| formula | symmetry | method | formation energy from the elements [eV atom⁻¹] | lab value |
|---|---|---|---|---|
| Cs2CdH4 | I-4m2 | r²SCAN+rVV10 | -0.16 | - |
| tetragonal CsNa₂HSe₂ | I4mm, #107 | DFT (PBE) | -0.87 | - |
| orthorhombic TaO₂I | Cmcm, #63 | rev-vdW-DF2 | -2.25 | - |
| NiAl5 | I4/mcm | DFT (r2SCAN) | -0.25 | - |
| tetragonal ZrTi₃Hg₅ | I4mm, #107 | DFT (PBEsol) | -0.15 | - |
| WOBr3 | C2/m | r²SCAN+rVV10 | -1.07 | WOBr3 (phase not stated): formation enthalpy -527 kJ/mol (single crystal) |
| rhombohedral LaScZr | R3m, #160 | DFT (r2SCAN) | 0.12 | - |
| cubic NiAsP | P2₁3, #198 | DFT (r2SCAN) | -0.33 | - |
| trigonal BiClF₂ | P3̄m1, #164 | DFT (r2SCAN) | -2.06 | - |
| Chevrel phase LiMo₆S₈ | - | DFT (r2SCAN) | -0.88 | - |
| gittinsite (CaZrSi₂O₇) | - | DFT (r2SCAN) | -3.35 | - |
| trigonal CdAlCl₄ | P3̄, #147 | DFT (r2SCAN) | -1.55 | - |
| triclinic PtRhSeBr₅ | P1̄, #2 | r²SCAN+rVV10 | -0.46 | - |
| triclinic Rb₃TaO₄ | P1̄, #2 | r²SCAN+rVV10 | -2.44 | - |
| RhIr3B | P3m1 | DFT (r2SCAN) | -0.10 | - |
| Ba2ThSnO6 | C2/m | r²SCAN+rVV10 | -3.13 | - |
| orthorhombic Cs₂Au₂Cl₅ | Cmmm, #65 | rev-vdW-DF2 | -1.22 | - |
| tetragonal VAl₃ (vanadium trialuminide) | I4/mmm, #139 | DFT (r2SCAN) | -0.30 | VAl3 (ξ, I4/mmm): formation enthalpy -110 kJ/mol |
| Mg4Te3S | Pmm2 | r²SCAN+rVV10 | -1.15 | - |
| rhombohedral MgGaCl₃ | R3m, #160 | r²SCAN+rVV10 | -1.60 | - |
| cubic Ta₂WRu | Fm3̄m, #225 | DFT (r2SCAN) | -0.32 | - |
| ScFeP | Pnma | DFT (r2SCAN) | -1.07 | - |
| rhombohedral In₂Se₃ (indium(III) selenide) | R3m, #160 | r²SCAN+rVV10 | -0.68 | formation enthalpy -275.8 kJ/mol (recommended value from an assessment of experiments) |
| CaNiZnSi | Cmcm | DFT (PBEsol) | -0.52 | - |